DFT results

Within PBEsol, Y4OS3 (space group Cmmm) (remark: doubtful: the average over energy may be far from the value at the Fermi level itself, and can even change the other way) is found to have an electronic density of states near the Fermi level (within about 0.2 eV) of 0.372 states/eV per atom.

hexagonal YScCSe (space group P6_3mc) was studied in HSE06, where its E_form equals -1.4 eV atom⁻¹.

Within HSE06, trigonal V2TiSiC4 (space group P3m1) (with the lattice vectors of Ta2TiSiC4) is found to have a calculated band gap of 0.0 eV.

Within rVV10, CaHfTiPt2 (space group I-4m2) is found to have a calculated band gap of 0.0 eV.

cubic LiCaCoH6 (space group F-43m) (-2% biaxial strain parallel to (110)) was studied in r²SCAN, where its softest optical mode frequency at q = 0 (negative if unstable) equals 162.8 1/cm, its direction-averaged optical dielectric constant equals 4.023 and its polarization-averaged long-wavelength refractive index equals 2.006.

LuTi2Al2Ga2 (space group Imm2) was studied in HSE06, where its average volume per atom equals 18 Å³/atom.

Within PBEsol+SOC, NbFe5 (space group F-43m) (at 6 GPa) is found to have an electronic density of states near the Fermi level (within about 0.2 eV) of 1.150 states/eV per atom, a maximum local spin moment of 2.741 Bohr magnetons and a highest atom-resolved orbital moment m_L in absolute value of 0.117 Bohr magnetons.

Within PET-OMat-S (machine-learned potential), tetragonal GaAl4N2As3 (space group I-4m2) is found to have a softest optical mode frequency at q = 0 (negative if unstable) of 75.89 1/cm.

rhombohedral Ti2Ge5C7 (space group R3m) (-1.2% biaxial strain parallel to (0001)) was studied in GFN1-xTB (tight binding), where its average volume per atom equals 12 Å³/atom.

Within vdW-DF-cx, tetragonal BaYIn2 (space group P4/mmm) (remark: doubtful: it includes the strain energy of another functional's geometry) is found to have an E_form of -0.5 eV atom⁻¹.

Within PBEsol, cubic potassium gallium hydride (space group F-43m) (remark: without LO-TO splitting) is found to have a highest optical phonon frequency at Γ of 1801 1/cm.

Within r²SCAN, tetragonal gadolinium niobate (space group I4_1/amd) (with the lattice vectors of GdVO4) is found to have a calculated band gap of 4.5 eV. As measured, GdNbO4 (C2/c) has an optical gap of 4.93 eV (from a fit that allows for excitons, at an unstated temperature, by diffuse reflectance, on a powder).

tetragonal Sr5CaGe2O2 (space group I4/mmm) was studied in MACE-MPA-0 (machine-learned potential), where its arithmetic mean of the Voigt and Reuss shear moduli equals 39.13 GPa, its VRH Young's modulus equals 93.36 GPa, its highest Γ-point phonon frequency of the simulation cell equals 325.9 1/cm, its Voigt-Reuss-Hill Poisson ratio ν_VRH equals 0.193, its longitudinal wave speed c_L in a polycrystal equals 4.860 km s⁻¹ and its polycrystalline shear wave velocity equals 2.998 km s⁻¹.

Within r²SCAN, tetragonal ordered Ti0.5Hf0.5Ir (space group P4/mmm) is found to have a bulk resistivity at room temperature of 24 μΩ-cm.

tetragonal ordered Hf1.5Ti0.5Rh (space group P4mm) (-1.5% biaxial strain parallel to (001)) was studied in HSE06, where its calculated band gap equals 0.0 eV.

Within r2SCAN+D3(BJ), monoclinic TiTeSe (space group Cm) is found to have a density of 5.696 g cm⁻³, a mean nearest-neighbour distance of 2.603 Å, a unit cell dimension a of 6.321 Å, a lattice parameter b of 10.96 Å, a c of 6.429 Å and a conventional unit cell angle β of 91.43 °. When TiTeSe (CdI2 type, P-3m1) is measured, the density is 5.79 g/cm³ (X-ray diffraction).